Computed values

crystal  space group  case  theory  theoretical smallest direct gap [eV]  measured
ordered In0.25Ga0.75N  P3m1, #156  -  PBE+D3(BJ)  0.820  In0.25Ga0.75N (alloy, wurtzite, P63mc): band gap 2.71 eV (film, spectroscopic ellipsometry)
NaLiTaNbS6  R3  -  PBE  1.048  -
CdPbSSe  R3m  on the lattice of CdHgSSe  HSE06  2.173  -
MgO3Zn2  Imm2, #44  -  HSE06@PBE  3.143  MgO3Zn2 (alloy, P63mc): band gap 3.99 eV (film, optical transmission)
B4O12Sc3Y  R32, #155  -  HSE06  6.909  -
AsBiF2N2  C2/c, #15  [001]–[010] shear strain: +1.5%  PBE0@PBE  3.924  -
IIn2P  P-6m2, #187  at p = 1 GPa  PBE+D2  0.528  -
α-GaN  -  (0001) plane strained biaxially by -1.5%  PBEsol  1.731  unstrained GaN (wurtzite, P63mc): band gap 3.4 eV (optical)